Computed values

formula, space group, measured, theory, mean atomic volume [Å³ per atom]
LaCuAl3, "P4/nmm, no. 129", -, DFT-r2SCAN, 19.7
pyrochlore-type In2Si2O7, -, "In2Si2O7 (C2/m): volume 11.89 Å³/atom (300 K, diffraction)", DFT-r2SCAN, 9.5